DFT results

Calculations on Hf2ZrSeTe5 (space group P3m1) (at 2 GPa) with HSE06+D3(BJ) yield a cell volume per atom of 26 A^3/atom.
Calculations on Hf2NbC2N (space group I4mm) with DFT-PBEsol yield a cell volume per atom of 12 A^3/atom.
Calculations on TiMoAl2 (space group Imm2) with DFT-HSE06 yield a cell volume per atom of 15 A^3/atom.
With HISS, we obtain for RhNi2Zn3 (space group P4/mmm) a cell volume per atom of 12 A^3/atom.
Calculations on NbPt (space group Amm2) (-0.5% uniaxial strain along [001]) with SCAN+rVV10 yield a cell volume per atom of 16 A^3/atom.
Calculations on Mg2Hg3Se3Te2 (space group R3m) (+1.5% biaxial strain in the (0001) plane) with PET-OMAD-S+D3(BJ) (machine-learned potential) yield a cell volume per atom of 30 A^3/atom.
Calculations on InAl4As4Sb (space group Imm2) with DFT (LDA) yield a cell volume per atom of 24 A^3/atom.
Calculations on ordered Ge0.25Si0.75 (space group P3m1) (+2.4% biaxial strain in the (0001) plane) with Tersoff (force field) yield a cell volume per atom of 21 A^3/atom.
Calculations on indium monophosphide (space group Cmc21) with PET-OMat-S (machine-learned potential) yield a cell volume per atom of 26 A^3/atom. As measured, InP (F-43m) has a volume of 25.27 Å³/atom (diffraction).
With DFT-HSE06, we obtain for In4PN2Sb (space group P-4m2) a cell volume per atom of 22 A^3/atom.
With DFT-r2SCAN, we obtain for TaW3Mo4 (space group Pmmm) (-1.5% biaxial strain in the (100) plane) a cell volume per atom of 16 A^3/atom.
Calculations on Cd4HgZnSe6 (space group P3m1) with DFT-HSE06 yield a cell volume per atom of 28 A^3/atom.
With DFT-PBEsol, we obtain for MgHfF6 (space group Fm-3m) a cell volume per atom of 16 A^3/atom.
With HSE03, we obtain for CaAuC2 (space group Amm2) a cell volume per atom of 15 A^3/atom.
Calculations on RuRh3Al4 (space group Pmmm) with TPSS yield a cell volume per atom of 13 A^3/atom.
Calculations on FrPtO2 (space group Cmcm) with DFT-HSE06 yield a cell volume per atom of 26 A^3/atom.
Calculations on HfTa3C4 (space group Cmmm) with DFT-HSE06 yield a cell volume per atom of 11 A^3/atom.
With r²SCAN+rVV10, we obtain for TaAu5 (space group C2/m) a cell volume per atom of 17 A^3/atom.
Calculations on LaAg4In (space group Cmmm) with DFT-PBEsol yield a cell volume per atom of 21 A^3/atom.
Calculations on Mg2Y2LuIn (space group P-3m1) with WC yield a cell volume per atom of 25 A^3/atom.
With DFT-HSE06, we obtain for dititanium carbide (space group P-3m1) a cell volume per atom of 13 A^3/atom.
With PET-MAD-S 1.6 (machine-learned potential), we obtain for PbHfSe3 (space group P-1) a cell volume per atom of 29 A^3/atom.
Calculations on plumbous oxide (space group P63mc) with DFT (LDA) yield a cell volume per atom of 20 A^3/atom. As measured, PbO (P4/nmm) has a volume of 19.65 Å³/atom (30 K, diffraction).
Calculations on Ti3CoPt2Ge3 (space group R32) with DFT-r2SCAN yield a cell volume per atom of 15 A^3/atom.